Calculated properties

Q: What does r2SCAN meta-GGA give for cubic Ce₂Ac₂O₇ [Fd3̄m]?
A: The mean atomic volume is 16.8 Å^3/atom.

Q: What does r2SCAN meta-GGA give for ZrTiO4 [P1]?
A: The largest component of the Pockels tensor is 4.00 pm/V, the maximum electro-optic figure of merit n³r is 47.0 pm/V and the max. EO figure of merit n³r/εr (εr parallel to the field) is 1.90 pm/V.

Q: What does r2SCAN + spin-orbit coupling give for tetragonal ZnGeAs₂ [P4̄m2] (remark: The undoped crystal's own electrons and holes change the coefficient by 10 μV/K or more up to 10²⁰ per cm³ at 300 K, up to 10²⁰ at 600 K and up to 10²⁰ at 900 K, and the second set's often at heavier doping and lower temperature too. Those values, of which some even have their sign reversed, hang on the overlap, and on giving electrons and holes the same relaxation time. r2SCAN can close a real gap)?
A: The Seebeck tensor component Saa at 300 K without doping is 0 uV/K, the Seebeck tensor component Saa at 600 K without doping is -10 uV/K, the Seebeck tensor component Saa at 900 K without doping is -18 uV/K, the intrinsic Scc(300 K) is 0 uV/K, the intrinsic Scc(600 K) is 0 uV/K and the intrinsic Scc(900 K) is 2 uV/K.

Q: What does r2SCAN meta-GGA give for rhombohedral Zn₃InGaO₆ [R3m] (temp. 600 K)?
A: The lattice thermal conductivity (kL) is 10 W/mK, the isotopically pure lattice thermal conductivity is 10 W/mK, the phonon thermal conductivity for a grain size of 100 nm is 6.3 W/mK, the thermal diffusivity due to phonons is 3.1 mm²/s, the ρc_v is 3.30 MJ/(m³ K) and the anharmonic phonon line width in % of frequency (heat-capacity-weighted average) is 2.9.

Task: estimate the r2SCAN meta-GGA result for Hf2N2Te [Immm] (remark: has imaginary modes; without LO-TO splitting).
Answer: top zone-centre optical mode 661 cm-1

Task: estimate the r2SCAN meta-GGA result for A15 Mo3Si [Pm-3n].
Answer: ω_max 354 cm-1, phonon band centre 230 cm-1, ΘD from the first moment of the phonon DOS 442 K, largest phonon band gap 8 cm-1, ZPE 42.8 meV per atom and specific heat at constant volume at 298 K 0.283 J g⁻¹ K⁻¹
Measurements on Mo3Si (Pm-3n) find a Debye temperature of 560 K (polycrystal, calorimetric, low-temperature specific heat).

Q: What does r2SCAN meta-GGA give for cubic Ba₂ZrTiO₆ [Fm3̄m]?
A: The Frohlich mass (hole) is 1.9 m0 and the me* (Fröhlich model) is 0.87 m0.

Task: estimate the HSE06 + spin-orbit coupling result for hole carriers in monoclinic HfO₂ [P2₁/c].
Answer: S at carrier concentration 1e+18 cm⁻³ and T = 600 K 750 uV/K, S at carrier concentration 1e+19 cm⁻³ and T = 600 K 552 uV/K, S at carrier concentration 1e+20 cm⁻³ and T = 600 K 354 uV/K and S at carrier concentration 1e+21 cm⁻³ and T = 600 K 159 uV/K